Benchmark for TaO (Fm-3m)

Lattice constant a
- calculated, r²SCAN: 4.463 Å
- lab: 4.422 Å (diffraction)
- lab: 4.38 Å (diffraction)

Volume
- calculated, MS2: 11.06 Å³/atom
- calculated, SevenNet-0 (machine-learned potential): 11.44 Å³/atom
- calculated, GGA-PBEsol: 11 Å³/atom
- calculated, r²SCAN-L: 11.31 Å³/atom
- calculated, MACE-MPA-0 (machine-learned potential): 11.09 Å³/atom
- calculated, DFT-LDA: 10.62 Å³/atom
- calculated, TM: 11.22 Å³/atom
- calculated, r²SCAN: 11.12 Å³/atom
- calculated, HSE: 10.98 Å³/atom
- lab: 10.81 Å³/atom (diffraction)
- lab: 10.50 Å³/atom (diffraction)